First-principles data

formula & space group & case & theory & remark & result & measured \\
\hline
MgMoO4 & P21/c & - & DFT (r2SCAN) & - & computed E$_{g}$^dir 4.871 eV & MgMoO4 (C2/m): optical gap = 4.97 eV (the energy at which the edge's Urbach tails converge, from 100 to 500 K, by optical absorption, on a single crystal) \\
NbOBr2 & C2 & - & r²SCAN+D3(BJ) & - & volume per atom 23 Å3/atom & - \\
Pt$_{3}$S$_{6}$Se$_{2}$Ti & P3m1, no. 156 & - & HSE06+D3(BJ) & - & volume per atom 18 Å3/atom & - \\
rhombohedral InSe & - & under uniaxial strain of -2.4% in the [11$\bar{2}$0] direction, other dimensions fixed & rev-vdW-DF2 & - & strain-induced change in total energy 3.776 meV atom⁻¹; uniaxial stress (+ tensile, − compressive) -1.599 GPa & - \\
Al$_{2}$BiSb & P$\bar{4}$m2, no. 115 & - & PET-OMat-S (machine-learned potential) & - & maximum phonon frequency at Γ (simulation cell) 315.1 cm-1 & - \\
AsBaISr & R3m, no. 160 & biaxial ε$_{∥}$ = -0.8%, (11$\bar{2}$0) plane & hybrid DFT (HSE06) & - & ε$_{⊥}$ (normal to the (11$\bar{2}$0) plane) 0.496 % & - \\
Ac$_{4}$BrClN$_{2}$O$_{2}$ & Cm, no. 8 & - & r²SCAN+D3(BJ)-ATM & doubtful: it includes the strain energy of another functional's geometry & Ac$_{2}$NOCl–Ac$_{2}$NOBr mixing energy (P3m1 endmembers as reference) 3.962 meV atom⁻¹ & - \\
Rb2SnZn2Te4 & C2/m & - & hybrid DFT (HSE06) & without LO-TO splitting & highest Γ-point phonon frequency 195 cm-1 & - \\
Hf$_{2}$Mn$_{6}$Ta$_{3}$Zr & Cmmm, no. 65 & - & DFT (r2SCAN) & - & heat of formation 0.0 eV per atom & - \\
Cu5Ga & Cmmm & - & HSEsol & without LO-TO splitting & highest Γ-point phonon frequency 234 cm-1 & - \\
LiVOsGe & F-43m & on the lattice of LiVOsSi & PBE0 & - & computed E$_{g}$^dir 2.275 eV & - \\
N$_{2}$TaW & P3m1, no. 156 & cell parameters taken from WMoN$_{2}$ & DFT (r2SCAN) & - & ab-plane ρ × λ 9.076 10⁻¹⁶ Ω m²; c-axis resistivity–mean free path product 13.12 10⁻¹⁶ Ω m² & - \\
Li$_{4}$Sb$_{2}$Sr & R$\bar{3}$m, no. 166 & sheared by +1.5% between the [1$\bar{1}$00] and [0001] axes & PET-OMat-S (machine-learned potential) & without LO-TO splitting & highest Γ-point phonon frequency 379 cm-1 & - \\
SSe$_{2}$Sn$_{6}$Te$_{3}$ & C2, no. 5 & - & DFT (PBEsol) & - & maximum phonon frequency at Γ (simulation cell) 142.8 cm-1 & - \\
N$_{8}$Ta$_{5}$W$_{3}$ & C2/m, no. 12 & - & SG4 & - & electronic DOS in a window of about ±0.4 eV centered on the Fermi energy 0.355 states/eV per atom; WN–TaN mixing energy (P63mc endmembers as reference) -18.21 meV atom⁻¹ & - \\
GeSi$_{2}$Y$_{2}$ & Immm, no. 71 & - & vdW-DF3-opt1 & - & volume per atom 20 Å3/atom & - \\